Simulation summary

Compound	Symmetry	Case	Functional	Volume per atom [Å³ per atom]	observed
tetragonal palladium monoxide	P4₂/mmc	+2% uniaxial strain along [001]	LDA	12.0	unstrained PdO (P42/mmc): volume = 12.23 Å³/atom (diffraction)
InGa₃P₃Sb	P3m1	-1.6% biaxial strain in the (11-20) plane	PBEsol	23.0	-
ramsdellite TiO2	Pnma	at 20 GPa	r2SCAN	8.7	TiO2 (Pnma) at ambient pressure: volume = 11.43 Å³/atom (diffraction)
Sr₃Ga₃Ge₂SbO₁₄	P321	-	SevenNet-l3i5 (machine-learned potential)	14.1	-